Simulation summary

* CaGaSnH [P3m1, no. 156]: WC calculated band gap 0.16 eV
* In3GaTe4 [P3m1, no. 156], biaxial ε∥ = +2%, (0001) plane: PBE0@PBE (remark: doubtful: the step to a band edge, which was taken from another method's bands, may not hold here) calculated band gap 0.00 eV
* CoNiSi2 [Pmn21], +2% biaxial strain in the (100) plane: PBE calculated band gap 0.00 eV
* TaMn2 [P6_3/mmc, no. 194], biaxial ε∥ = -0.8%, (0001) plane: WC calculated band gap 0.00 eV
* NbCrMo [P3m1, no. 156]: r²SCAN calculated band gap 0.00 eV
* WMo3Se5Te3 [P3m1, no. 156], at p = 2 GPa: LDA calculated band gap 0.29 eV
* AlInGa2S6 [R3, no. 146]: GLLB-SC calculated band gap 2.11 eV
* tetragonal potassium hexabromostannate(IV), +2.4% biaxial strain parallel to (001), zero out-of-plane strain: PBE0@PBE calculated band gap 3.38 eV
* ScAl3C3 [P6_3/mmc, no. 194], +2.25% biaxial strain parallel to (0001), zero out-of-plane strain: HSEsol calculated band gap 0.60 eV
* MgZnO2 [R-3m, no. 166]: GW (G0W0 from PBE) calculated band gap 4.20 eV; vs observed: Mg0.5Zn0.5O (alloy): band gap 4.5 eV (film, metastable solid solution)
* MgZnSe2 [P3m1]: optB88-vdW calculated band gap 1.75 eV
* Fe2CoNi [P-6m2], +2% biaxial strain in the (11-20) plane, other dimensions held: PBEsol calculated band gap 0.00 eV
* AgO4I [I-42m], +2% biaxial strain in the (001) plane, other dimensions held: HSE06+D3(BJ) calculated band gap 1.88 eV; vs observed: unstrained AgO4I (I41/a): band gap 1.69 eV (direct)
* alpha-trizinc diphosphide [P4_2/nmc, no. 137], uniaxial strain ε = -1% along [110]: HSE06@PBE calculated band gap 1.04 eV; vs observed: unstrained Zn3P2 (P42/nmc): band gap 1.51 eV (300 K)
* molybdenum(IV) oxide, 2D form: rSCAN calculated band gap 1.08 eV
* Ga3B3N5As [Cm, no. 8]: HSE06@PBE calculated band gap 1.52 eV
* orthorhombic lanthanum orthotantalate: r²SCAN calculated band gap 3.86 eV
* ZrPt2Se6 [P-3m1, no. 164], biaxial ε∥ = -2.4%, (0001) plane: rev-vdW-DF2 calculated band gap 0.00 eV
* Pb2LaNbO6 [C2/m, no. 12], constrained to the Ba2LaNbO6 lattice: AM05 calculated band gap 1.88 eV
* pyrochlore indium pyrosilicate, constrained to the In2Ge2O7 lattice: r²SCAN calculated band gap 1.86 eV
* YGa3Al4N8 [Cm, no. 8]: PBEsol0 calculated band gap 4.29 eV
* Sc2ZrHfO7 [Cmc2_1, no. 36]: LDA calculated band gap 2.89 eV
* vanadium(IV) sulfide, 2D form: HSE06 calculated band gap 0.98 eV
* sanmartinite (zinc tungsten oxide), uniaxial strain ε = +1.5% along [100]: WC calculated band gap 2.84 eV
* Ta3SnSe6 [P6_3/mcm, no. 193], constrained to the Ta3SnS6 lattice: PBEsol calculated band gap 0.00 eV
* In3Al2GaSe4Te2, 2D form, +1.5% uniaxial strain along the shortest lattice vector: PBEsol calculated band gap 1.55 eV
* ditantalum pentoxide [I4/mmm, no. 139]: HSE06@PBE calculated band gap 3.43 eV; vs observed: Ta2O5 (Amm2): band gap 4.0 eV (powder, diffuse reflectance)
* CSi11 [P3m1, no. 156]: HSE06 (remark: doubtful: the step to a band edge, which was taken from another method's bands, may not hold here) calculated band gap 0.00 eV
* PbLa2ZrO6 [R32, no. 155]: rSCAN calculated band gap 2.04 eV
* ScAuGe [P63mc]: PBEsol+SOC calculated band gap 0.00 eV
* GaP [R-3m], -1% biaxial strain in the (11-20) plane: HSE06 calculated band gap 1.44 eV; vs observed: GaP (F-43m): band gap 2.25 eV (p-type)
* WHfTe4, 2D form: HSE06 calculated band gap 0.00 eV